With MACE-MPA-0 (machine-learned potential), we obtain for GaInS2 (gallium indium sulfide) in R-3m, rhombohedral (remark: without LO-TO splitting) a highest optical phonon frequency at Γ of 279 cm-1. Calculations on BaSrTe2 (barium strontium telluride) in R-3m, rhombohedral (-1.5% uniaxial strain along [11-20]) with MACE-MPA-0 (machine-learned potential) (remark: without LO-TO splitting) yield a highest optical phonon frequency at Γ of 127 cm-1. Calculations on BeZn3Te4 (beryllium zinc telluride) in P-4m2, tetragonal (-2.4% biaxial strain in the (100) plane) with DFT-r2SCAN (remark: without LO-TO splitting) yield a highest optical phonon frequency at Γ of 467 cm-1. With DFT-r2SCAN, we obtain for InGa4P5 in I-4m2 (on the lattice of InGa4As5) (remark: without LO-TO splitting) a highest optical phonon frequency at Γ of 338 cm-1. Calculations on La2Ir2Ni in Immm (+4.5% biaxial strain in the (001) plane) with DFT-PBEsol (remark: without LO-TO splitting) yield a highest optical phonon frequency at Γ of 177 cm-1. Calculations on K4Na2PAs in P-6m2, hexagonal with DFT-HSE06 (remark: without LO-TO splitting) yield a highest optical phonon frequency at Γ of 170 cm-1. With DFT-PBEsol, we obtain for InGa2Al3Sb6 (indium gallium aluminum antimonide) in P3m1, trigonal (-1% biaxial strain in the (11-20) plane) (remark: without LO-TO splitting) a highest optical phonon frequency at Γ of 326 cm-1. With DFT (LDA), we obtain for BaBiAsO6 in P312, trigonal (on the lattice of SrBiAsO6) (remark: without LO-TO splitting) a highest optical phonon frequency at Γ of 696 cm-1. With DFT-r2SCAN, we obtain for intermetallic NiNb in P21/m, monoclinic (on the lattice of NiHf) (remark: without LO-TO splitting) a highest optical phonon frequency at Γ of 226 cm-1. With DFT-PBEsol, we obtain for Ga2AlB3N2P4 in Cm (-0.75% biaxial strain in the (001) plane) (remark: without LO-TO splitting) a highest optical phonon frequency at Γ of 929 cm-1. With DFT-PBEsol, we obtain for FeRhCoSi (iron rhodium cobalt silicide) in F-43m, cubic (-1% uniaxial strain along [001]) (remark: without LO-TO splitting) a highest optical phonon frequency at Γ of 292 cm-1. Calculations on Cs2Mg2Si2O7 in P-31m, trigonal with DFT-r2SCAN (remark: without LO-TO splitting) yield a highest optical phonon frequency at Γ of 862 cm-1. With r²SCAN+rVV10, we obtain for HfTiSe2Te2 in P3m1 (-2% biaxial strain in the (0001) plane) (remark: without LO-TO splitting) a highest optical phonon frequency at Γ of 298 cm-1. With DFT-HSE06, we obtain for intermetallic Ti4RuAg in P4/mmm, tetragonal (remark: without LO-TO splitting) a highest optical phonon frequency at Γ of 350 cm-1. Calculations on intermetallic LaPdAgGa2 in I-4m2, tetragonal with DFT-PBEsol (remark: without LO-TO splitting) yield a highest optical phonon frequency at Γ of 209 cm-1. With PET-MAD-S 1.6 (machine-learned potential), we obtain for cubic CdO2 (remark: without LO-TO splitting) a highest optical phonon frequency at Γ of 903 cm-1. With PET-MAD-S 1.6+D3(BJ) (machine-learned potential), we obtain for Cd2HgZn3S6 (cadmium mercury zinc sulfide) in P3m1, trigonal (remark: without LO-TO splitting) a highest optical phonon frequency at Γ of 351 cm-1. With DFT-r2SCAN, we obtain for Ca2LaNbO6 (calcium lanthanum niobium oxide) in R3, rhombohedral (at 4 GPa) (remark: without LO-TO splitting) a highest optical phonon frequency at Γ of 740 cm-1. With r²SCAN+D3(BJ), we obtain for TiPt2S3Se3 in Cm, monoclinic (remark: without LO-TO splitting) a highest optical phonon frequency at Γ of 398 cm-1. With DFT-PBEsol, we obtain for Zr6N (zirconium nitride) in P-31m, trigonal (remark: without LO-TO splitting) a highest optical phonon frequency at Γ of 507 cm-1. With DFT-PBEsol, we obtain for Re4S4Te3Se in R3m (+1% biaxial strain in the (0001) plane) (remark: without LO-TO splitting) a highest optical phonon frequency at Γ of 452 cm-1. With DFT-r2SCAN, we obtain for rutile GeO2 in P42/mnm, tetragonal (remark: without LO-TO splitting) a highest optical phonon frequency at Γ of 855 cm-1. In experiments on GeO2 (P42/mnm), the highest zone-centre phonon is 870 cm⁻¹ (rutile, B2g Raman). Calculations on Al2In2PAs3 in C2/m, monoclinic (+3.6% biaxial strain in the (001) plane, other dimensions held) with CHGNet 0.3.0 (machine-learned potential) (remark: without LO-TO splitting) yield a highest optical phonon frequency at Γ of 366 cm-1. Calculations on 4H-SnS2 in P63mc (+2.25% shear strain between [1-100] and [11-20]) with rVV10 (remark: without LO-TO splitting) yield a highest optical phonon frequency at Γ of 330 cm-1. When unstrained SnS2 (P-3m1) is measured, the highest zone-centre phonon is 339 cm⁻¹ (single crystal, room-temperature far-infrared reflectivity). With DFT-HSE06, we obtain for intermetallic PdSn in P63/mmc, hexagonal (on the lattice of AuSn) (remark: without LO-TO splitting) a highest optical phonon frequency at Γ of 185 cm-1. With PET-OMat-S (machine-learned potential), we obtain for YIr2Zn in R3m (on the lattice of YCo2Zn) (remark: without LO-TO splitting) a highest optical phonon frequency at Γ of 263 cm-1. Calculations on B2 RhIn (+0.8% biaxial strain in the (110) plane) with DFT-HSE06 (remark: without LO-TO splitting) yield a highest optical phonon frequency at Γ of 179 cm-1. With DFT-r2SCAN, we obtain for BaCaS2 (barium calcium sulfide) in R-3m, rhombohedral (+0.8% biaxial strain in the (0001) plane) (remark: without LO-TO splitting) a highest optical phonon frequency at Γ of 246 cm-1. Calculations on intermetallic VZn3 in Fm-3m, cubic with DFT-PBEsol (remark: without LO-TO splitting) yield a highest optical phonon frequency at Γ of 238 cm-1. Calculations on intermetallic LiIn5 in P4/mmm, tetragonal with DFT-HSE06 (remark: doubtful: it relaxed to a cell whose proportions differ from the given one's by over 8%; without LO-TO splitting) yield a highest optical phonon frequency at Γ of 276 cm-1. With GFN1-xTB (tight binding), we obtain for GaAl6P7 in R3m (remark: without LO-TO splitting) a highest optical phonon frequency at Γ of 421 cm-1. With Stillinger-Weber (force field), we obtain for Cd4Hg2STe5 in P3m1, trigonal (remark: without LO-TO splitting) a highest optical phonon frequency at Γ of 308 cm-1.